Calculated properties

Q: What does r²SCAN give for SrCu2B2C (I4/mmm)?
A: The net magnetization is 0.00 Bohr magnetons per atom.

Q: What does an optimally tuned hybrid (PBE-based, with a spin-orbit correction) give for cubic cesium magnesium iodide (CsMgI3) (Pm-3m)?
A: The computed Eg^dir − Eg (optimally tuned hybrid) is 0.28 eV.

Q: What does HSEsol give for tetragonal magnesium indium telluride (MgIn2Te4) (I-4)?
A: The E_f is -0.60 eV per atom.

Task: estimate the r²SCAN result for double perovskite EuBa2SbO6.
Answer: net magnetization 0.60 Bohr magnetons per atom

When Bi4GeTe7 (P-3m1) is measured, the formation enthalpy is -231.7 kJ/mol, or -0.2001 eV/atom (powder, 298 K, EMF of concentration cells).
Q: What does optB86b-vdW give for trigonal Bi4GeTe7 (P-3m1)?
A: The E_f is -0.20 eV per atom.

Q: What does PBE+U give for triclinic Co3OF5 (P1)?
A: The largest local moment is 2.73 μ_B, the saturation magnetization is 0.44 T and the magnetic energy difference ΔE = E_other − EFM (lowest-energy other order) is -31 meV per magnetic atom.

Q: What does r2SCAN+rVV10 give for monoclinic ordered CoI1.5Cl0.5 (P2_1)?
A: The E_f is -0.43 eV per atom.

Task: estimate the HSE06 result for CaSiF6 (R-3).
Answer: V/N 15.2 Å^3/atom

Q: What does HSE06 give for rhombohedral ZrNaAsS (R3m)?
A: The E_f is -1.28 eV per atom.

Q: What does r2SCAN+rVV10 give for monoclinic Cd3AgCsTe4 (Cm) (no spin)?
A: The V/N is 35.4 Å^3/atom.

Task: estimate the r²SCAN result for cubic ReTeSe (F-43m).
Answer: mass density 9.58 g/cm^3 and cohesive energy 4.42 eV per atom

Task: estimate the r²SCAN result for trigonal TcLi2F6 (P-31m).
Answer: E_f -2.84 eV per atom

Experimentally, SnSe (orthorhombic (GeS-type, Pnma)) has a smallest direct gap of 1.07 eV (single crystal, 20 K, photoreflectance). Experimentally, SnSe (orthorhombic, Pnma) has a density of 6.179 g/cm³ (300 K).
Task: estimate the HSEsol result for orthorhombic tin(II) selenide (SnSe) (Cmcm).
Answer: computed min. direct gap 0.61 eV, mass density 6.40 g/cm^3 and signed distance to the hull of all other phases (positive above) 18 meV/atom

Task: estimate the r2SCAN+D4 result for orthorhombic S2Br (Pban).
Answer: E_f 0.03 eV per atom

Q: What does r2SCAN+U give for hexagonal cerous oxide?
A: The net magnetization is 0.00 Bohr magnetons per atom.

Q: What does r²SCAN give for rhombohedral TaEuCa2O6 (R-3)?
A: The bulk elastic modulus is 140 GPa.

Task: estimate the PBE0 result for smithsonite (zinc carbonate).
Answer: computed bandgap energy 6.57 eV

Task: estimate the r²SCAN result for tetragonal AlVFe2 (I4/mmm).
Answer: V/N 11.3 Å^3/atom

Task: estimate the r2SCAN+U result for monoclinic NbFeBr6 (C2).
Answer: largest local moment 3.59 μ_B, saturation magnetization 0.14 T and magnetic energy difference ΔE = E_other − EFM (lowest-energy other order) -8 meV per magnetic atom

Q: What does r²SCAN give for orthorhombic Mg8CaO9 (Immm)?
A: The mass density is 3.56 g/cm^3, the signed distance to the hull of all other phases (positive above) is 49 meV/atom and the cohesive energy is 5.25 eV per atom.

Task: estimate the PBE result for Cs4S (Pm-3m).
Answer: net magnetization 0.00 Bohr magnetons per atom

Task: estimate the PBE result for cubic CrMnCsF6 (F-43m).
Answer: E_f -2.55 eV per atom

Task: estimate the r²SCAN result for monoclinic PtIrNiFe2 (Cm).
Answer: E_f -0.13 eV per atom

As measured, Na3PS4 (P-421c) has a band gap of 4.05 eV (powder, UV-vis diffuse reflectance).
Task: estimate the HSE06 result for c-sodium thiophosphate.
Answer: computed min. direct gap 3.39 eV